Calculated properties

In the lab, TiS2 (C2/m) shows a volume of 39.12 Å³/atom (diffraction). At the DFT (LDA) level, TiS₂ (P6₃mc, hexagonal) shows a V/N of 18 A^3/atom.

At the DFT (PBEsol) level, CSi4 (I-4m2) shows a V/N of 16 A^3/atom.

At the BEEF-vdW level, Pd₇Cu (Fm-3m, cubic) shows a V/N of 15 A^3/atom.

According to rMS-RPBEl, ZrPd2In (Fm-3m) has a V/N of 18 A^3/atom.

According to hybrid DFT (HSE06), RbLiSnF₆ (P312, trigonal) has a V/N of 17 A^3/atom.

At the DFT (PBEsol) level, MnCu2Ga (P4/mmm) (remark: not the ground state; doubtful: it relaxed to a cell whose proportions differ from the given one's by over 8%) shows a V/N of 12 A^3/atom.

According to DFT (PBEsol), Ba₄NiTaO₈ (Cmmm, orthorhombic) has a V/N of 15 A^3/atom.

At the SevenNet-0 (machine-learned potential) level, Sr₂BiI (R-3m, rhombohedral) (ordered P2/m structure with 50% unlike-atom pairs) shows a V/N of 41 A^3/atom.

At the DFT (r2SCAN) level, ordered ZnS₀.₄Se₀.₂Te₀.₄ (C2/m, monoclinic) shows a V/N of 20 A^3/atom.

At the DFT (r2SCAN) level, Ba₂SrCdTe₄ (P2/m, monoclinic) shows a V/N of 38 A^3/atom.

At the DFT (r2SCAN) level, ordered NaTlAs₀.₇₅P₀.₂₅ (P1, triclinic) shows a V/N of 28 A^3/atom.

According to DFT (PBEsol), Au₂GeO₃ (Cc, monoclinic) has a V/N of 15 A^3/atom.